Computed values

At the r²SCAN+rVV10 level, Pd<sub>2</sub>Hf (space group Fddd, No. 70) (remark: doubtful: it includes the strain energy of another functional's geometry) shows a formation energy of -0.85 eV atom⁻¹.
According to PET-OMat-S+D3(BJ) (machine-learned potential), CuIn2BiSe2 (space group I-4m2) (remark: without LO-TO splitting) has a maximum zone-center phonon frequency (no LO-TO splitting) of 190 1/cm.
According to GGA-PBEsol, PbLaSbO<sub>6</sub> (space group P312, No. 149) has a stiffness matrix element C33 of 138.8 GPa, a stiffness matrix element C44 of 55.81 GPa, an isotropic Poisson ratio (VRH) of 0.330, a polycrystalline longitudinal sound velocity of 5.199 km/s, a polycrystalline transverse sound velocity of 2.622 km/s and a Θ<sub>D</sub> (elastic) of 356.3 K.
At the GGA-PBEsol level, YLiSTe (space group P3m1, No. 156) shows a bulk modulus B<sub>0</sub> of 41 GPa.
At the PET-MAD-S 1.6 (machine-learned potential) level, InSc<sub>2</sub>YN<sub>4</sub> (space group I4/mmm, No. 139) shows a stiffness matrix element C44 of 127.5 GPa, an isotropic Poisson ratio (VRH) of 0.225, a polycrystalline longitudinal sound velocity of 7.738 km/s, a polycrystalline transverse sound velocity of 4.608 km/s and a Θ<sub>D</sub> (elastic) of 653.0 K.
At the MACE-MPA-0 (machine-learned potential) level, AlB2-type VB<sub>2</sub> (space group P6/mmm, No. 191) (+1.5% strain applied along the [0001] axis) shows a strain-induced change in total energy of 2.407 meV per atom and a uniaxial stress (+ tensile, − compressive) of 6.478 GPa.
According to HSE06 hybrid DFT, Ag<sub>2</sub>GeTe<sub>3</sub> (space group Cmc2<sub>1</sub>, No. 36) (in the Ag<sub>2</sub>SiTe<sub>3</sub> lattice) has a theoretical E<sub>gap</sub> of 0.76 eV. Measurements on unstrained Ag2GeTe3 (phase not stated) find a band gap of 0.25 eV (electrical).
At the AM05 level, Ga<sub>5</sub>Sb<sub>3</sub>Te<sub>3</sub> (space group Pmm2, No. 25) (remark: doubtful: it includes the strain energy of another functional's geometry) shows a formation energy of -0.20 eV atom⁻¹.
According to GLLB-SC, ordered Mg<sub>0.5</sub>Cd<sub>0.5</sub>Te (space group R3m, No. 160) has a theoretical E<sub>g</sub>^dir of 2.329 eV.
At the GGA-PBEsol level, Au<sub>3</sub>Nb (space group P4/mmm, No. 123) shows a V/N of 17.0 Å^3/atom.
According to HSE12, PtMn<sub>2</sub>Ge (space group P4/mmm, No. 123) (remark: without LO-TO splitting) has a maximum zone-center phonon frequency (no LO-TO splitting) of 238 1/cm.
According to HSE06 hybrid DFT, ordered MgGe<sub>2</sub>S<sub>1.5</sub>Se<sub>1.5</sub> (space group Cm, No. 8) has a theoretical E<sub>gap</sub> of 0.94 eV.
At the DFT-LDA level, CoC<sub>2</sub>N<sub>2</sub>S<sub>2</sub> (space group C2/m, No. 12) (pressure: 1 GPa) shows a theoretical E<sub>gap</sub> of 0.00 eV. Measurements on CoC2N2S2 (C2/m) at ambient pressure find a band gap of 3.2 eV (powder, diffuse reflectance).
According to HSE06 hybrid DFT, AgPtCoSc (space group Pmmm, No. 47) has a magnetic moment of 0.38 μB per atom.
At the HSE06 hybrid DFT level, Zn<sub>3</sub>LiPd<sub>2</sub>Y<sub>6</sub> (space group I4mm, No. 107) shows a V/N of 22.8 Å^3/atom.
According to r²SCAN-L, Ru<sub>2</sub>Nb (space group P6<sub>3</sub>/mmc, No. 194) (in the MoRu<sub>2</sub> lattice) has a theoretical E<sub>gap</sub> of 0.00 eV.
According to r2SCAN meta-GGA, ordered LiAl<sub>0.5</sub>In<sub>0.5</sub>Se<sub>2</sub> (space group I-4, No. 82) has a reciprocal of the direction-averaged inverse hole effective mass of 0.659 m_e.
At the r²SCAN+D3(BJ) level, orthorhombic Sb<sub>2</sub>Se<sub>3</sub> (space group Pnma, No. 62) ((100) plane strained biaxially by -3%) shows a strain-induced change in total energy of 12.01 meV per atom and an avg. in-plane stress (+ = tension) of -2.330 GPa.
At the rVV10 level, PbBi2S4 (space group R-3m) (remark: without LO-TO splitting) shows a maximum zone-center phonon frequency (no LO-TO splitting) of 243 1/cm.
At the HSE06 hybrid DFT level, RbCs<sub>2</sub>AsF<sub>6</sub> (space group Fm-3m, No. 225) shows a V/N of 21.5 Å^3/atom.
According to PET-MAD-S 1.6 (machine-learned potential), Zn<sub>2</sub>Pd<sub>2</sub>Ca (space group I4/mmm, No. 139) has a G<sub>Hill</sub> of 21.37 GPa, an E<sub>Hill</sub> of 58.85 GPa, a stiffness matrix element C11 of 94.33 GPa, a stiffness matrix element C12 of 59.24 GPa, a stiffness matrix element C13 of 75.19 GPa and a stiffness matrix element C33 of 132.6 GPa.
According to r2SCAN meta-GGA, V<sub>4</sub>WNb (space group F-43m, No. 216) (in the MnWV<sub>4</sub> lattice) has a near-Fermi-level density of states (DOS, window half-width ≈ 0.2 eV) of 0.384 states/eV per atom.
According to GGA-PBEsol, Al<sub>5</sub>GaN<sub>5</sub>As (space group R3, No. 146) has a bulk modulus B<sub>0</sub> of 159 GPa.
According to HSE06 hybrid DFT, ZrPd2Zn3 (space group P4mm) (on the lattice of TiPd2Zn3) has a theoretical E<sub>gap</sub> of 0.00 eV.
At the RPA@r²SCAN level, AuLiO<sub>2</sub> (space group Cmcm, No. 63) shows a formation energy of -0.76 eV atom⁻¹.
At the AM05 level, KFrI<sub>2</sub> (space group R-3m, No. 166) shows a V/N of 53.8 Å^3/atom.
According to PBEsol+DMFT, AlTi<sub>2</sub>C MAX phase has a largest local d moment surviving at long times in the paramagnet of 0.056 μ_B, a largest unscreened (instantaneous) d-shell local moment of 1.552 μ_B and a quasi-particle mass in units of the bare band mass of 1.103.
At the GGA-PBEsol level, PbSnGe<sub>2</sub>Si<sub>8</sub> (space group P1, No. 1) ((010) plane strained biaxially by +1.2%) shows a V/N of 23.1 Å^3/atom.
According to GGA-PBEsol, ScAl3O6 (space group P-6m2) has a lowest optical phonon frequency at Γ (imaginary shown as negative) of -153.6 1/cm, a mean high-frequency relative permittivity of 3.750, a directionally averaged long-wavelength refractive index of 1.937 and a signed birefringence (n<sub>ε</sub> − n<sub>ω</sub>) of -0.044.
At the GGA-PBEsol level, ZnPtTaLi (space group F-43m, No. 216) shows a theoretical E<sub>gap</sub> of 0.92 eV.
According to LDA+SOC, Ga<sub>5</sub>InP<sub>6</sub> (space group R3, No. 146) has an electron band mass of 0.14 m_e.
At the BEEF-vdW level, Ga<sub>3</sub>AsSe<sub>3</sub>Te<sub>3</sub> (space group R3m, No. 160) shows a formation energy of -0.22 eV atom⁻¹.